DFT-r2SCAN predicts that NiCu (Amm2) (on the lattice of RhCu) has a ⟨d$_{NN}$⟩ of 2.556 Å and a mean distance d$_{avg}$ of the 12 nearest atoms from the Ni site of 2.621 Å.

DFT-PBEsol predicts that ZnCdSSe (Cm) (+0.5% biaxial strain in the (001) plane) (remark: doubtful) has an ε$_{s}$ of 10.

DFT-r2SCAN predicts that YAl$_{3}$N$_{4}$ (I$\bar{4}$2m) (on the lattice of YGa3N4) has a ⟨d$_{NN}$⟩ of 1.991 Å and a mean distance d$_{avg}$ of the 4 nearest atoms from the Al site of 1.967 Å.

DFT-HSE06 gives Ca$_{2}$HfSe$_{4}$ (I4/mmm) a calculated direct band gap of 1.007 eV.

DFT-PBEsol predicts that Ba$_{3}$MoO$_{6}$ (C2/m) (+0.75% biaxial strain in the (001) plane) has a strain energy of 0.595 meV atom⁻¹ and an average in-plane stress (tensile positive) of 0.771 GPa.

DFT-r2SCAN gives ZnIr$_{2}$Ga (Fm$\bar{3}$m) (remark: without LO-TO splitting) a top zone-centre optical mode of 221 1/cm.

DFT-r2SCAN predicts that SrO2 (I4/mmm) (remark: doubtful: two programs disagree under PBEsol) has a unit-cell edge length c of 6.675 Å. Measurements on it find c = 6.59 Å (CaC2 type).

DFT (LDA) predicts that HfRhPdSn (F-43m) has a mean atomic volume of 17 Å3/atom.

CHGNet 0.3.0 (machine-learned potential) gives Mn$_{2}$CoAl (F$\bar{4}$3m) (+3% shear strain between [110] and [001]) a strain energy of 2.245 meV atom⁻¹ and a tangential stress of 1.821 GPa.

DFT-PBEsol gives Ti$_{3}$NbPdPt (I4/mmm) (remark: doubtful: the cell and its end members may not have kept one structure) an excess enthalpy over a mechanical mixture of P4/mmm Ti$_{3}$NbPd$_{2}$ and P4/mmm Ti$_{3}$NbPt$_{2}$ of -15.00 meV atom⁻¹.

DFT-PBEsol gives HfZr$_{4}$Ga (P4/mmm) (remark: doubtful) a bare c-axis plasma frequency ω$_{p}$,c of 3.047 eV.

r2SCAN+rVV10 predicts that Na$_{3}$H$_{2}$At (I4/mmm) (+2% biaxial strain in the (001) plane, other dimensions held) has a strain energy of 3.521 meV atom⁻¹ and an average in-plane stress (tensile positive) of 1.238 GPa.

DFT-HSE06 predicts that Y6CN2O3 (C2/m) has a mean atomic volume of 14 Å3/atom.

PBEsol+D4 gives RbMgH$_{2}$F (P4/mmm) (+1.5% uniaxial strain along [110]) (remark: without LO-TO splitting) a top zone-centre optical mode of 1085 1/cm.

DFT-HSE06 gives SrPtSi$_{3}$ (Fmm2) a mean atomic volume of 18 Å3/atom.

optB86b-vdW predicts that V$_{5}$RuSi$_{2}$ (P$\bar{4}$m2) has a mean atomic volume of 13 Å3/atom.

HSE06+D3 gives Au$_{2}$N$_{2}$C$_{2}$SO (Pm) (+3% biaxial strain in the (001) plane) a lowest zone-centre optic mode frequency (negative when imaginary) of 43.78 1/cm.

DFT-PBEsol predicts that Sn$_{4}$GeSi$_{3}$ (R3m) (remark: without LO-TO splitting) has a top zone-centre optical mode of 432 1/cm.

WC predicts that half-Heusler MgCuSb has a mean atomic volume of 20 Å3/atom. In experiments on it, the volume is 19.55 Å³/atom (diffraction).

HISS gives Hf$_{2}$SnSb$_{3}$ (P$\bar{4}$m2) a B$_{0}$ of 99 GPa.

SevenNet-0 (machine-learned potential) predicts that MoCo3 (I4/mmm) has a mean atomic volume of 12 Å3/atom. Experimentally, MoCo3 (P63/mmc) has a volume of 11.69 Å³/atom (diffraction).

DFT-HSE06 predicts that HfZrO$_{4}$ (HZO) (P$\bar{4}$m2) (at 2.5 GPa) has a calculated band gap E$_{g}$ of 5.7 eV.

GFN1-xTB (tight binding) predicts that SnGe$_{7}$ (Pmm2) has a mean atomic volume of 25 Å3/atom.

DFT-HSE06 predicts that ZrAs (zirconium monoarsenide) (P6$_{3}$/mmc) (started as NiAs type) (remark: doubtful: it includes the strain energy of another functional's geometry) has a ΔH$_{f}$ of -1.3 eV atom⁻¹.

DFT-r2SCAN predicts that Ca$_{2}$AuAl$_{7}$ (P$\bar{4}$m2) has a 300 K lattice-scattering resistivity in the basal plane of 10.18 micro-ohm cm, a phonon-limited resistivity along the c axis at room temperature of 77.50 micro-ohm cm, a total EPC strength λ of 0.206 and a mean free path of electrons at room temperature of 17.34 nm.

PET-OMAD-S+D3(BJ) (machine-learned potential) gives In$_{2}$CS (P$\bar{4}$m2) a lowest zone-centre optic mode frequency (negative when imaginary) of 89.25 1/cm, an isotropic average of the lattice thermal conductivity tensor at room temperature of 28.99 W/m·K, a basal-plane (⊥ c) lattice thermal conductivity at room temperature of 32.60 W/m·K, a c-axis lattice thermal conductivity at room temperature of 21.77 W/m·K and an orientation-averaged phonon thermal conductivity at room temperature for isotopically pure material of 29.21 W/m·K.

WC gives Zr6C3N2 (C2/m) a DOS near E$_{F}$ (about ±0.4 eV) of 0.310 states/eV per atom.

DFT-PBEsol predicts that BaAu2SiTe3Se (P1) (remark: doubtful: the gap is so narrow that the bands may be inverted) has a hole effective mass (harmonic mean over directions) of 0.333 m₀.

PET-OMAD-S (machine-learned potential) gives CdHgSeTe (Pmm2) an isotropic average of the lattice thermal conductivity tensor at room temperature of 0.810 W/m·K and an orientation-averaged phonon thermal conductivity at room temperature for isotopically pure material of 0.812 W/m·K.

MACE-MPA-0 (machine-learned potential) predicts that CaCdO2 (P3121) (remark: without LO-TO splitting) has a top zone-centre optical mode of 477 1/cm.

DFT-r2SCAN gives NiPtO$_{3}$ (R$\bar{3}$) a magnetic moment of 0.0 μB per atom.

SevenNet-0 (machine-learned potential) gives Mg$_{5}$Se$_{2}$Te$_{3}$ (I$\bar{4}$m2) a mean atomic volume of 31 Å3/atom.